First-principles data

BaHfS3 [R-3c], neutral Ba vacancy, 30-atom cell, from the pure elements by LDA (remark: doubtful: it includes the strain energy of another functional's geometry) → energy of formation 7.5 eV
WMoGe$_2$, (11$\bar{2}$0)-oriented film, about 10 Å thick, with As for the outermost Ge by r2SCAN → density of electronic states g(E) within roughly 0.2 eV on either side of the Fermi level 0.584 states/eV per atom
Ag$_2$GeSiS$_4$ (110) surface [Pmn2$_1$], 10.3 Å film by LAK (remark: doubtful: it includes the strain energy of another functional's geometry) → surface energy γ 0.2 J/m2
Ba$_2$PdCuP$_2$ [P$\bar{6}$m2] by PBEsol → C$_{33}$ 112.2 GPa, C$_{44}$ 36.59 GPa, ν (Hill average) 0.285, longitudinal sound speed in the polycrystalline material 4.429 km/s, aggregate shear-wave velocity V$_S$ 2.428 km/s, θ$_D$ from elastic constants 282.2 K
Au$_3$Ga$_2$Al (001) surface [Pmmn], 5.2 Å film by HSE06 → density of electronic states g(E) within roughly 0.2 eV on either side of the Fermi level 0.267 states/eV per atom
CoSeS [P3m1], two-dimensional crystal, 1 layer by rVV10 → density of electronic states g(E) within roughly 0.2 eV on either side of the Fermi level 0.649 states/eV per atom
NaAuI$_4$O$_{12}$ [P1], Zr on the I site (site 2 of 4), 1 in 8 by HSE06 → theoretical widest band gap in the vicinity of the Fermi level 1.803 eV, theoretical gap between the highest occupied and lowest unoccupied levels 1.803 eV, net magnetic moment of the simulation cell (spin only) 1 μB, maximum site-projected spin moment 0.305 μB [lab value: undoped NaAuI4O12 (P1): band gap = 2.6 eV]
Mg$_3$Pd$_3$Ga$_2$ [Cmcm] by r2SCAN+rVV10 → atomic volume 17 Å^3/atom
InGa$_3$Al$_2$As$_6$ (100) surface [C2], 6.1 Å film by r2SCAN → theoretical direct band gap 0.658 eV
ScCoCuIn (110) surface [F$\bar{4}$3m], 8.8 Å film by PBEsol → ⟨d$_{NN}$⟩ 2.570 angstrom, film thickness t from the outermost nuclear positions 7.063 angstrom, shortest interatomic contact 2.467 angstrom
In$_2$BiTe (110) surface [Cmcm], 9.1 Å film by HSE06 (remark: doubtful) → workfunction 4.4 eV
MgSc$_2$MnO$_6$ (11$\bar{2}$0) surface [R$\bar{3}$], 10.5 Å film by LDA (remark: doubtful: it includes the strain energy of another functional's geometry) → surface energy γ 1.6 J/m2
Mg2AgGa8 [Cmmm] by r2SCAN → density of electronic states g(E) within roughly 0.4 eV on either side of the Fermi level 0.330 states/eV per atom
ScNi$_2$AsO$_6$ [R3], neutral Ni vacancy defect (site 1 of 2), 40-atom cell, from the pure elements by PBEsol → energy of formation 1.5 eV
WMoS$_3$Se, neutral S vacancy defect (site 3 of 3) in a sheet, 36-atom cell, from the pure elements by PBEsol → energy of formation 3.2 eV
Nb$_4$MoS$_{10}$ [R3m], neutral Nb vacancy defect (site 3 of 4), 45-atom cell, from the pure elements by r2SCAN+D3(BJ) → energy of formation 5.7 eV